We ran GGA-PBEsol on KNbO₂ (R3m) and found that its static k value is 11.3. When CaMg₃Te₄ (P-43m) is calculated with GGA-PBEsol, the static k value is 7.7. As measured, unstrained Mg2V2O7 (P-1) has a static permittivity of 10.5 (polycrystal, microwave dielectric measurement). We ran r2SCAN meta-GGA on Mg₂V₂O₇ (C2/m) (-1.5% biaxial strain in the (100) plane) and found that its static k value is 41.9. When Cs₃RbPd₂Te₄ (C2) (at 1 GPa) is calculated with GGA-PBEsol (remark: doubtful), the static k value is 10.4. We ran r²SCAN+D3(BJ)-ATM on Cs₂KRbAu₂P₂ (Pm) (remark: doubtful) and found that its static k value is 12.0. When SrCaCl4 (P4/mmm) (1 + 1 superlattice) is calculated with GGA-PBEsol, the static k value is 9.2. When CsK3Ag2As2 (Pm) is calculated with GGA-PBEsol (remark: doubtful), the static k value is 12.6. We ran GGA-PBEsol on SrLi₂GeS₂Se₂ (C2) (+2% biaxial strain in the (001) plane) and found that its static k value is 10.9. When CaSb₂SnO₆ (R3) (+1.5% shear strain between [1-100] and [0001]) is calculated with r2SCAN meta-GGA, the static k value is 7.8. When Tl₂MgF₄ (I4/mmm) is calculated with r2SCAN meta-GGA, the static k value is 28.3. We ran r2SCAN meta-GGA on RbKAuAs (P2₁/m) (remark: doubtful) and found that its static k value is 11.3. We ran r2SCAN meta-GGA on NaBa₂AgBr₆ (R3) and found that its static k value is 7.1. When K₂HfTeO₆ (Fm-3m) (+1.2% uniaxial strain along [001]) is calculated with r2SCAN meta-GGA, the static k value is 16.7. We ran GGA-PBEsol on Cd₄ZnS₅ (I-4m2) (remark: doubtful) and found that its static k value is 9.8. When Fr₃ScF₆ (I4/m) is calculated with r2SCAN meta-GGA, the static k value is 9.2. We ran GGA-PBEsol on BaMg5P4 (P-3m1) and found that its static k value is 19.4. When LiTiRhGe (F-43m) is calculated with GGA-PBEsol, the static k value is 31.2. When CaCdAsH (P6₃mc) (+0.5% uniaxial strain along [11-20]) is calculated with r2SCAN meta-GGA, the static k value is 15.8. We ran r2SCAN meta-GGA on KAgO₂ (C2/c) (+1.5% biaxial strain in the (001) plane) and found that its static k value is 6.3. We ran r2SCAN meta-GGA on GaPOS3 (P1) (-1.2% uniaxial strain along [001]) and found that its static k value is 7.2. When unstrained Ba5Ta4O15 (P-3m1) is measured, the static permittivity is 30 (ceramic, at microwave frequencies). We ran GGA-PBEsol on hexagonal perovskite Ba₅Ta₄O₁₅ (+1% biaxial strain in the (0001) plane) and found that its static k value is 47.8. When BaMgO2 (P4/nmm) is calculated with r2SCAN meta-GGA, the static k value is 19.3. When InSbO₃ (R3m) (at 3 GPa) is calculated with GGA-PBEsol, the static k value is 10.4. When CdHe₂HfF₆ (Fm-3m) is calculated with r2SCAN meta-GGA, the static k value is 5.7.